ZrWO₄ (space group C2/c, monoclinic); r2SCAN; volume per atom 11.0 Å^3/atom
aluminum orthotantalate (space group C2/m, monoclinic); r2SCAN; volume per atom 11.8 Å^3/atom [expt.: volume = 11.73 Å³/atom (diffraction)]
Re₂Mn₂C (space group P-3m1, trigonal); r2SCAN; volume per atom 12.0 Å^3/atom
TaNb2C3 (space group P63/mmc); r2SCAN; volume per atom 11.3 Å^3/atom
NiSe2 (space group Pnma); r2SCAN+rVV10; volume per atom 18.2 Å^3/atom [expt.: NiSe2 (Pa-3): volume = 17.67 Å³/atom (diffraction)]
CaPb2Cd5O8 (space group I4/mmm); r2SCAN; volume per atom 14.3 Å^3/atom
Ta₂Ru₃ (space group I4/mmm, tetragonal); r2SCAN; volume per atom 15.6 Å^3/atom
InAlSnO₅ (space group P2/m, monoclinic); r2SCAN+rVV10; volume per atom 11.2 Å^3/atom
Ge2WSe7 (space group P2); r2SCAN; volume per atom 28.1 Å^3/atom
PtWCl6 (space group P-1); r2SCAN+rVV10; volume per atom 23.4 Å^3/atom
Bi2CuO4 (space group P4/ncc); r2SCAN+U; volume per atom 15.1 Å^3/atom [expt.: volume = 15.03 Å³/atom (290 K, diffraction)]
HfNbS (space group P4/nmm); MS2; volume per atom 17.8 Å^3/atom